Calculated properties

the lutetium silver selenide LuAgSe₂ in #19 (ε_[100] = +1.2%, uniaxial) was studied in HSE06@PBE, where its calculated smallest direct gap equals 2.203 eV.

Within PBEsol0, the hafnium zirconium titanium oxide HfZr₂TiO₈ in #21 (ε_[001] = -0.8%, uniaxial) is found to have a calculated smallest direct gap of 5.340 eV.

CsPbI₂Br in #123 was studied in HSE06@PBE, where its calculated smallest direct gap equals 1.629 eV.

Within mBJ, Pb3ZrHf2O9 in Cmm2 is found to have a calculated smallest direct gap of 3.668 eV.

magnesium oxide (MgO) (+3% strain along the [111] axis, no transverse cell relaxation) was studied in GW (G0W0 from PBE), where its calculated smallest direct gap equals 6.404 eV. Experiment gives unstrained MgO (rocksalt, Fm-3m) a band gap of 7.77 eV (300 K).

Within r2SCANh, TlYS2 in R-3m (on the lattice of TlBiS2) is found to have a calculated smallest direct gap of 3.238 eV.

GeHf₂N₄ in #11 (P = 5 GPa) was studied in HSE06@PBE, where its calculated smallest direct gap equals 2.779 eV.

Within PBE0@PBE, GaAl₅P₃As₃ in #156 (+2% isotropic strain within the (0001) plane) is found to have a calculated smallest direct gap of 2.654 eV.

perovskite lanthanum indate (ε_[010] = -1.5%, uniaxial) was studied in HSE06@PBE, where its calculated smallest direct gap equals 4.088 eV.

Al₅P₃As₂ in #160 was studied in HSE06, where its calculated smallest direct gap equals 3.053 eV.

anti-Ruddlesden-Popper Ca₄Sb₂O (-3% isotropic strain within the (001) plane) was studied in WC, where its calculated smallest direct gap equals 1.001 eV.

Within HSE06, the indium scandium gallium oxide In₂ScGaO₆ in #187 is found to have a calculated smallest direct gap of 3.673 eV.

Within GW (G0W0 from PBE), InS in P-6m2 is found to have a calculated smallest direct gap of 1.390 eV. In experiments on InS (orthorhombic, Pnnm), the smallest direct gap is 2.58 eV (single crystal, 10 K, optical absorption).

Within HSE06, Ga4P3As in Pmm2 is found to have a calculated smallest direct gap of 2.124 eV.

ScAlN2 in P3m1 (on the lattice of GaAlN2) was studied in PBE0, where its calculated smallest direct gap equals 5.078 eV.

Within HSE03, a 2D sheet of lead(II) oxide (PbO) (uniaxially strained in-plane by +2.4%, normal to a shortest lattice vector, remaining dimensions unchanged) is found to have a calculated smallest direct gap of 3.550 eV.

Within HSE06@PBE, Mg₄NSbCl₂ in #119 is found to have a calculated smallest direct gap of 1.485 eV.

Within PBE+rVV10L, the zirconium tin sulfide ZrSnS₄ in #164 is found to have a calculated smallest direct gap of 1.507 eV.

CsAgFCl in P4/mmm was studied in HSE06@PBE, where its calculated smallest direct gap equals 2.799 eV.

Within HSE06@PBE, Al₂GaP₂As in #156 (ε_[11-20] = -1%, uniaxial) is found to have a calculated smallest direct gap of 2.320 eV.

Within HSE06, the hafnium zirconium titanium oxide HfZrTi₂O₈ in #89 (ε_[110] = -3%, uniaxial) is found to have a calculated smallest direct gap of 4.558 eV.

Ge₃SSeTe in #8 (ε_[001] = +2.4%, uniaxial) was studied in HSE06@PBE, where its calculated smallest direct gap equals 0.318 eV.

Within HSE06, CaSrTi2O6 in P4mm is found to have a calculated smallest direct gap of 3.912 eV.

Within PBE, a 2D sheet of In₄TeS₃ is found to have a calculated smallest direct gap of 1.950 eV.

Within PBE, a 2D sheet of hafnium platinum selenide HfPt₃Se₈ (strained +1.6% along both in-plane axes) is found to have a calculated smallest direct gap of 1.011 eV.

Within LDA, the lead zirconium tin oxide Pb₃Zr₂SnO₉ in #123 (P = 3 GPa) is found to have a calculated smallest direct gap of 2.404 eV.

Within r2SCAN+D3(BJ), CdSbAlS4 in I-4 (at 3 GPa) is found to have a calculated smallest direct gap of 1.314 eV.

Li₅Cl₄Br in #71 (+2.4% (010) biaxial strain, out-of-plane dimension fixed) was studied in GLLB-SC, where its calculated smallest direct gap equals 9.114 eV.

Ge₃Si₅ in #8 (P = 6 GPa) was studied in HSE06@PBE, where its calculated smallest direct gap equals 1.078 eV.

HfSiC₂ in #156 ([1-100], [0001] shear strain component = +2.25%) was studied in PBEsol, where its calculated smallest direct gap equals 1.124 eV.

the magnesium zinc oxide MgZnO₂ in #156 (-1% isotropic strain within the (0001) plane) was studied in HSE06@PBE, where its calculated smallest direct gap equals 3.476 eV. Experimentally, MgZnO2 (alloy, P63mc) has a band gap of 4.5 eV (film).

Within PBE, CuGaSTe in #24 (-2.4% (010) biaxial strain, out-of-plane dimension fixed) is found to have a calculated smallest direct gap of 0.366 eV.